CoPd (C2/m) (+1% biaxial strain in the (100) plane) was studied in MEAM (force field), where its volume equals 13 A^3/atom.

LiAg7O4 (C2/m) (+3% biaxial strain in the (100) plane) was studied in SevenNet-l3i5+D3(BJ) (machine-learned potential) (remark: doubtful: it relaxed to a cell whose proportions differ from the given one's by over 8%), where its volume equals 17 A^3/atom.

Within DFT (PBEsol), CdMnTe2 (#8) (+3% axial strain in the [100] direction) is found to have an a-axis lattice constant of 7.904 Å, a lattice parameter b of 4.444 Å, a c-axis lattice parameter of 7.728 Å, a calculated density of 5.531 g cm⁻³, a mean distance to the closest neighbouring atom of 2.706 Å and a minimum first-shell coordination distance d_min of Mn of 2.673 Å.

Within r2SCAN meta-GGA, NbVO4 (#109) (-4.5% axial strain in the [001] direction) is found to have a DOS within ~0.4 eV of EF of 0.214 states/eV per atom, a near-EF spin polarization of 81.58 % and a maximum site-projected spin moment of 1.644 μ_B.

Experimentally, BN (phase not stated) at ambient pressure has a band gap of 6.0 eV (indirect). Within HSE06 hybrid DFT, BN (#42) (P = 2 GPa) is found to have a theoretical Eg of 4.3 eV.

As measured, GaP (F-43m) has a volume of 20.24 Å³/atom (diffraction). Within vdW-DF-C09, wurtzite GaP (P63mc) is found to have a volume of 21 A^3/atom.

Within MACE-MPA-0 (machine-learned potential), PbCdSn2S4 (C2/m) is found to have a volume of 25 A^3/atom.

LiFeC2O6 (R32) (-0.75% uniaxial strain along [0001]) was studied in PBE+U, where its magnetic moment equals 0.5 Bohr magnetons per atom.